Task: estimate the PET-OMat-S (machine-learned potential) result for RuPt intermetallic [I41/amd, #141].
Answer: enthalpy of formation 0.0 eV/atom

Task: estimate the rev-vdW-DF2 result for AgIrS2 [P-3m1].
Answer: enthalpy of formation -0.3 eV/atom

Task: estimate the r2SCAN+rVV10 result for W3Te5S [Cm, #8].
Answer: enthalpy of formation -0.2 eV/atom

Task: estimate the SevenNet-l3i5 (machine-learned potential) result for VRu intermetallic [Cmmm, #65] (remark: doubtful).
Answer: enthalpy of formation -0.2 eV/atom

Q: What does optB88-vdW give for LaIr5Al2 intermetallic [I4/mmm, #139] (remark: doubtful: it includes the strain energy of another functional's geometry)?
A: The enthalpy of formation is -0.6 eV/atom.

Task: estimate the r2SCAN+D3(BJ) result for Zn6InSn intermetallic [P-6m2, #187].
Answer: enthalpy of formation 0.2 eV/atom

Task: estimate the r2SCAN+rVV10 result for the barium copper oxide BaCu3O4 [Cmmm, #65].
Answer: enthalpy of formation -1.3 eV/atom

Q: What does DFT (PBEsol) give for Cu2AlSi [Fm-3m]?
A: The enthalpy of formation is 0.1 eV/atom.

Q: What does SevenNet-l3i5 (machine-learned potential) give for MnZn12 intermetallic [Im-3, #204]?
A: The enthalpy of formation is 0.0 eV/atom.

Task: estimate the HSE06 hybrid DFT result for GeHgSeTe [P-6m2, #187] (remark: doubtful: it includes the strain energy of another functional's geometry).
Answer: enthalpy of formation 0.0 eV/atom

Q: What does DFT (PBEsol) give for Mg2Cd2TeS3 [Pm, #6] (remark: doubtful: it relaxed to a cell whose proportions differ from the given one's by over 8%)?
A: The enthalpy of formation is -0.8 eV/atom.

Task: estimate the r2SCAN+SOC result for Th4N4BrF3 [I4mm, #107].
Answer: enthalpy of formation -2.7 eV/atom

Q: What does DFT (PBEsol) give for Nb3Co4Cu intermetallic [I4/mmm, #139]?
A: The enthalpy of formation is -0.1 eV/atom.

Q: What does r2SCAN meta-GGA give for SrGaPO [P3m1, #156]?
A: The enthalpy of formation is -1.8 eV/atom.

Q: What does r2SCAN meta-GGA give for spinel TiS2?
A: The enthalpy of formation is -1.5 eV/atom.
Measurements on TiS2 (P-3m1) find a formation enthalpy of -407 kJ/mol (powder, thermochemical tables of Kubaschewski et al.).

Task: estimate the vdW-DF2 result for PbSnSeS [Pmm2, #25].
Answer: enthalpy of formation -0.6 eV/atom